S4TiZr (No. 115), at 4 GPa
functional: HSE06+D3(BJ)
computed band-gap energy: 0.9 eV

SrScCu10 (P6/mmm), at 4 GPa
functional: PBE+SOC
computed band-gap energy: 0.0 eV

Ga4Se3Te (No. 10), +4.5% biaxial strain in the (001) plane, other dimensions held
functional: r2SCAN+D3(BJ)
computed band-gap energy: 0.5 eV

AgNbO6Sr2 (No. 225)
functional: PBE+rVV10L
computed band-gap energy: 0.0 eV

HfO8Ti3 (No. 65), +3% biaxial strain in the (100) plane
functional: GLLB-SC
computed band-gap energy: 3.8 eV

Al5In3 (No. 10)
functional: optB88-vdW
computed band-gap energy: 0.0 eV

MgZr (R-3m)
functional: r²SCAN
computed band-gap energy: 0.0 eV

AlGaO3 (No. 161)
functional: HSE06@PBE
computed band-gap energy: 5.7 eV
experiment: AlGaO3 (alloy, R-3c): band gap 6.45 eV (film, XPS energy-loss onset)

pyrochlore Hf2O7Y2
functional: HSE06
computed band-gap energy: 4.9 eV

Mo2SSe3 (No. 156)
functional: LDA
computed band-gap energy: 0.6 eV

C2CrN2W3 (No. 42)
functional: PBE
computed band-gap energy: 0.0 eV

2H-SSeW
functional: SCAN
computed band-gap energy: 0.9 eV
experiment: SSeW (P3m1): optical gap 1.84 eV (film, 1 layer, photoluminescence band centre)

Al3InO6 (No. 146), +0.8% biaxial strain in the (0001) plane
functional: HSE06@PBE
computed band-gap energy: 5.3 eV

CCrN3Ti3 (No. 8), -3% uniaxial strain along [001], other dimensions held
functional: r²SCAN
computed band-gap energy: 0.0 eV

CdI2, freestanding sheet, +2% biaxial strain in its plane
functional: PW91
computed band-gap energy: 2.5 eV

BaSrF4 (P4/mmm)
functional: HSE06
computed band-gap energy: 8.4 eV